Compound  Symmetry  Case  Functional  Remark  Volume [Å^3/atom]  expt.
β-Sn$_3$N$_4$  P6$_3$/m, hexagonal  -  DFT (PBE)  -  17  -
PtNiSi$_2$  Pmc2$_1$, orthorhombic  biaxial ε$_∥$ = +2.4%, (010) plane  DFT (PBE)  -  14  -
Na2HgSn  F-43m  -  AM05  -  24  -
antifluorite Na$_2$O  -  -2.4% strain applied along the [111] axis  DFT-LDA  -  13  unstrained Na2O (Fm-3m): volume = 14.25 Å³/atom (diffraction)
MgHf2O5  Cmcm  -  DFT (r2SCAN)  -  13  -
Cu4InGa3O8  P-3m1  +3% biaxial strain in the (0001) plane  DFT (PBE)  -  13  -
CoNiSi$_4$  P4/mmm, tetragonal  -  DFT (PBE)  -  13  -
β-Si$_3$N$_4$  P6$_3$/m, hexagonal  initial structure: P63/m  DFT (PBE)  -  11  volume = 10.39 Å³/atom (200 K, diffraction)
InGa$_4$AlP$_6$  R3, rhombohedral  biaxial ε$_∥$ = +1%, (0001) plane  MACE-MPA-0 (machine-learned potential)  -  22  -
ordered Si$_{0.375}$Ge$_{0.625}$  Pmm2, orthorhombic  -  GFN1-xTB (tight binding)  -  23  -
GaAlS$_3$  Cc, monoclinic  biaxial ε$_∥$ = -0.75%, (001) plane  PET-OMat-S (machine-learned potential)  -  22  -
ordered Na$_{0.25}$K$_{0.75}$H  Pmmm, orthorhombic  -  PET-OMat-S (machine-learned potential)  -  21  -
ZrTi$_2$VSi$_8$  Pmm2, orthorhombic  -  MACE-MPA-0 (machine-learned potential)  -  15  -
ordered MnSe$_{0.25}$Te$_{0.75}$  P$\bar{6}$m2, hexagonal  -  DFT (PBE)  -  22  -
2H-GaAs  -  -  r2SCAN+D3(BJ)  -  23  GaAs (F-43m): volume = 22.59 Å³/atom (diffraction)
ordered RuGe$_{0.25}$Si$_{0.75}$  R3, rhombohedral  -  PET-MAD-S 1.6 (machine-learned potential)  -  13  -
ordered W$_{0.5}$Mo$_{0.5}$N  Cc, monoclinic  biaxial ε$_∥$ = +0.5%, (010) plane  MACE-MPA-0 (machine-learned potential)  doubtful  10  -
Cs$_2$NaMnF$_6$  C2/m, monoclinic  -  PBE+U  -  18  -
ZrNbTi$_2$Si$_4$  Pmm2, orthorhombic  -  DFT (PBEsol)  -  15  -
ordered Sc$_{0.5}$Al$_{0.5}$N  R$\bar{3}$m, rhombohedral  -  MACE-MPA-0 (machine-learned potential)  -  10  -
SnHfO$_4$  I4$_1$md, tetragonal  -  DFT (PBE)  -  13  -
TiNi4As2  P42/mnm  -1.5% uniaxial strain along [110]  MACE-MPA-0 (machine-learned potential)  -  13  -
YIn$_5$N$_6$  P2/m, monoclinic  -  PET-OMAD-S (machine-learned potential)  -  13  -
SbVTe4  P-6m2  -  PBE+D3(BJ)  -  27  -
VMo$_2$N$_3$  P$\bar{3}$m1, trigonal  -  DFT (PBE)  -  10  -
rocksalt ZrN  -  -  revTPSS  -  12  volume = 11.99 Å³/atom (diffraction)
Cr$_2$F$_5$  C2/c, monoclinic  -0.75% strain applied along the [010] axis  PET-OMat-S (machine-learned potential)  -  14  unstrained Cr2F5 (C2/c): volume = 12.85 Å³/atom (diffraction)
Rb$_2$Pd$_3$Se$_4$  Fddd, orthorhombic  +2% strain applied along the [010] axis  PET-MAD-S 1.6 (machine-learned potential)  -  27  -
alpha-Ti$_3$AlC$_2$  -  -  PET-MAD-S 1.6 (machine-learned potential)  -  13  -
cubic TaC  -  -  DFT (PBEsol)  -  11  volume = 11.04 Å³/atom (diffraction)
Cs$_2$InBiBrCl$_5$  I4mm, tetragonal  -  PET-OMat-S (machine-learned potential)  -  39  -
Au$_8$S  F$\bar{4}$3m, cubic  under an applied pressure of 6 GPa  DFT (r2SCAN)  -  19  -